1. C2H2N4O12 (P21/c, no. 14), biaxially strained by -2.4% in the (010) plane: HSE06+D3(BJ) mean electron mass 6.16 electron masses
2. Rb2ZnS2 (Ibam, no. 72): PET-OMAD-S (machine-learned potential) volume 28 Å³ per atom
3. Mg2TiVIr2Zn2 (P-4m2, no. 115): DFT-r2SCAN lattice constant a 4.360 Å, lattice constant c 6.177 Å, density 9.370 g/cm³, mean distance to the nearest neighbour 2.652 Å
4. Au7AgCuSn3 (Imm2, no. 44), uniaxial strain ε = +1.2% along [010]: DFT-HSE06 density of states within about 0.4 eV of the Fermi level 0.267 states/eV per atom
5. Pt2Te (P63/mmc): DFT-r2SCAN density of states within about 0.2 eV of the Fermi level 0.455 states/eV per atom, shear modulus (Hill average) 47.36 GPa, Young's modulus (Hill average) 129.5 GPa, elastic constant C11 213.8 GPa, elastic constant C12 134.2 GPa, elastic constant C13 137.6 GPa
6. B2PAs (R3m, no. 160), biaxially strained by +1.2% in the (10-10) plane: r²SCAN-L mean electron mass 0.32 electron masses
7. In2Al3As4P (I-4m2): PET-MAD-S 1.6 (machine-learned potential) shear modulus (Hill average) 35.06 GPa, Young's modulus (Hill average) 89.17 GPa, elastic constant C11 119.0 GPa, elastic constant C12 27.60 GPa, elastic constant C13 49.11 GPa, elastic constant C33 96.57 GPa
8. ScPb2VO6 (P4/mmm, no. 123): DFT-r2SCAN volume 13 Å³ per atom
9. Rh5Co (P2/m, no. 10), magnetic configuration: parallel: DFT-r2SCAN net moment 0.7 μB per atom
10. Zn6STe5 (P3m1, no. 156): Stillinger-Weber (force field) (remark: without LO-TO splitting) top optical phonon 396 cm⁻¹
11. Ag2ZnSnS4 (I-42m): PET-OMAD-S (machine-learned potential) volume 22 Å³ per atom
12. LaPdSn4 (Cmcm, no. 63): DFT-r2SCAN density of states within about 0.4 eV of the Fermi level 0.457 states/eV per atom
13. Li6AsSb (P-6m2): WC energy of formation -0.7 eV per atom
14. IrPt2Cu3 (Pmmm, no. 47): DFT-HSE06 lowest optical phonon at the zone centre (negative if imaginary) 75.64 cm⁻¹
15. Co3CuAl4 (P3m1, no. 156): r²SCAN+rVV10 density of states within about 0.2 eV of the Fermi level 0.414 states/eV per atom, spin polarisation near the Fermi level -27.06 %, shear modulus (Hill average) 53.12 GPa, Young's modulus (Hill average) 140.2 GPa, elastic constant C11 219.7 GPa, elastic constant C12 105.1 GPa
16. YMgAl4 (F-43m): DFT-HSE06 density of states within about 0.2 eV of the Fermi level 0.461 states/eV per atom
17. ZnHg5S2Te4 (P3m1, no. 156): PET-OMat-S (machine-learned potential) (remark: without LO-TO splitting) top optical phonon 248 cm⁻¹
18. HfMgTi2P2 (I4mm): DFT (LDA) (remark: doubtful: the average over energy may be far from the value at the Fermi level itself, and can even change the other way) density of states within about 0.2 eV of the Fermi level 0.936 states/eV per atom
19. Rb2Ga2As2O (C2/m), on the lattice of Rb2In2As2O: DFT-PBEsol median energy of the optical transitions 3.067 eV
20. potassium cobalt fluoride (KCoF3) (P4/mmm, no. 123), uniaxial strain ε = +1.5% along [001]: SevenNet-l3i5 (machine-learned potential) volume 14 Å³ per atom [experiment: unstrained KCoF3 (Pm-3m): volume 13.49 Å³/atom (diffraction)]
21. Tl8Al (I4/mmm, no. 139): DFT-PBEsol (remark: without LO-TO splitting) top optical phonon 114 cm⁻¹
22. V6O (P-31m): PET-OMat-S (machine-learned potential) volume 16 Å³ per atom
23. Hf5TiC2N4 (C2/m, no. 12): DFT-r2SCAN lattice constant a 16.52 Å, lattice constant b 3.189 Å, lattice constant c 5.547 Å, density 12.28 g/cm³, mean distance to the nearest neighbour 2.235 Å, β of the conventional cell 109.2 °
24. Tl2WBr6 (Fm-3m, no. 225): vdW-DF3-opt1 density of states within about 0.2 eV of the Fermi level 1.002 states/eV per atom
25. Ca3Al2In4 (C2/m, no. 12): DFT-r2SCAN bulk modulus 41 GPa
26. Ga2AlP2As (I4/mmm, no. 139): PET-OMAD-S (machine-learned potential) volume 17 Å³ per atom
27. MoSiC2 (P-4m2, no. 115), under 5 GPa: SevenNet-0 (machine-learned potential) (remark: without LO-TO splitting) top optical phonon 710 cm⁻¹
28. Rh2Pd3Pt3 (C222, no. 21): DFT-HSE06 density of states within about 0.2 eV of the Fermi level 1.078 states/eV per atom
29. Li7Ga (P-1, no. 2): DFT-HSE06 (remark: without LO-TO splitting) top optical phonon 379 cm⁻¹
30. MnRuRhGa (R3m): DFT-HSE06 density of states within about 0.4 eV of the Fermi level 0.310 states/eV per atom, largest spin moment on one atom 3.954 μB
31. Pb2CdS2Se (Imm2), +0.75% shear strain between [001] and [100]: DD-r²SCANH+SOC calculated band gap 0.9 eV
32. In3PAsSb (Pm): PET-MAD-S 1.6+D3(BJ) (machine-learned potential) shear modulus (Hill average) 24.61 GPa, Young's modulus (Hill average) 64.30 GPa, Poisson's ratio (Hill average) 0.307, Vickers hardness (empirical estimate) 3.716 GPa, longitudinal speed of sound in a polycrystal 4.020 km/s, transverse speed of sound in a polycrystal 2.123 km/s